formula  space group  system  functional  calculated band gap [eV]  measured
BC3Sc3  -  thin (110)-oriented layer, ~12 Å thick, indexed on the ordered crystal's axes, outermost Sc replaced by Hf  HSEsol+SOC  0.00  -
AlBaInPd2  P4/nmm, #129  -  HSE06 hybrid DFT  0.00  -
SbSr2  I4/mmm, #139  -  r2SCAN+rVV10  0.00  -
Ga3NiSi2Y3  P-62m, #189  -  HSEsol  0.00  -
D019 InNi3  -  (0001) face, 4.2 Å thick film  r2SCAN meta-GGA  0.00  bulk InNi3 (P63/mmc): band gap 0 eV (a metal, no gap)
Co3SiTi2  P6_3/mmc, #194  (10-10) face, 4.1 Å thick film  r2SCAN+rVV10  0.00  -
RhSnZn  F-43m, #216  (110) face, 8.6 Å thick film  DFT (PBEsol)  0.00  -
Au5Cu  P-62m, #189  (10-10) face, 4.2 Å thick film  r2SCAN meta-GGA  0.00  -
In5PAsSb3  Imm2  (010) surface, 8.9 Å film  DFT (PBEsol)  0.56  -
NiRhTaZn  I-4m2, #119  (100) face, 7.7 Å thick film  DFT (PBEsol)  0.00  -
NbRh  Pmma, #51  -  HSEsol  0.00  NbRh (L1_0, P4/mmm): band gap 0 eV (a metal, no gap)
CdHg2MgS3Se  Pm, #6  -  MS2  0.56  -
LaSeSn  P4/nmm, #129  (100) face, 12.5 Å thick film  HSE12  0.00  -
Ni3Sn2  R-3m, #166  (10-11) face, 13.2 Å thick film  HISS  0.00  -
Ag5Cu2  C2/m  (100) surface, 9.5 Å film  HSE06 hybrid DFT  0.00  -
H2O6P2Zr  P-3, #147  -  TASK  5.91  -
Ag2S5Sr2Zr  C2/m, #12  (010) face, 3.9 Å thick film  HSE06 hybrid DFT  3.86  -
SbS2  C2/m  -  HSE06+D3  1.81  -
beta-silver gallium oxide  -  (100) face, 13.6 Å thick film  r2SCAN meta-GGA  0.43  bulk AgGaO2 (β, cristobalite structure, Pna21): band gap 2.18 eV
Cr5NbPdRu  Pmm2, #25  -  DFT (PBEsol)  0.00  -
SnTe3  P4/nmm, #129  (101) face, 8.3 Å thick film  MS-PBEl  0.00  -
Sc6Ag5Sn  -  (001) film, about 7 Å thick ({110} on the underlying cubic axes)  HSEsol  0.00  -
PdRu4Si5  P4/mmm, #123  (110) face, 6.2 Å thick film  HISS  0.00  -
La5Ir2Zn5  -  (100) film, about 12 Å thick (on the ordered crystal's own axes), with Sc for the outermost La  r2SCAN meta-GGA  0.00  -
CaCu4P2  P42/mnm  (001) surface, 9.4 Å film  HSE06 hybrid DFT  0.00  -
Ge2Hf2Ti  P4/mbm, #127  (100) face, 10.3 Å thick film  DFT (PBEsol)  0.00  -
GaPdRuZr  I-4m2, #119  -  v2-sregTM  0.00  -
CdCl6InRb  P312, #149  (11-20) face, 13.3 Å thick film  HISS  5.29  -
NbPd2  -  thin (110)-oriented layer, ≈9 Å thick, Nb → Hf substitution at the outermost Nb sites  HSE06 hybrid DFT  0.00  -
Ga2Pt2Rh  P-3m1, #164  (0001) face, 10.4 Å thick film  DFT-LDA  0.00  -
CaLa4MgZn6  I4/mmm, #139  -  DFT (PBEsol)  0.00  -
CuInS2  R3m  (11-20) surface, 5.8 Å film  N12-SX  1.14  bulk CuInS2 (chalcopyrite, I-42d): band gap 1.5 eV